DFT results

| crystal | symmetry | functional | V/N [A^3/atom] | measured |
|---|---|---|---|---|
| NdPt2 | Fd-3m | B3LYP | 20.3 | volume = 18.98 Å³/atom (diffraction) |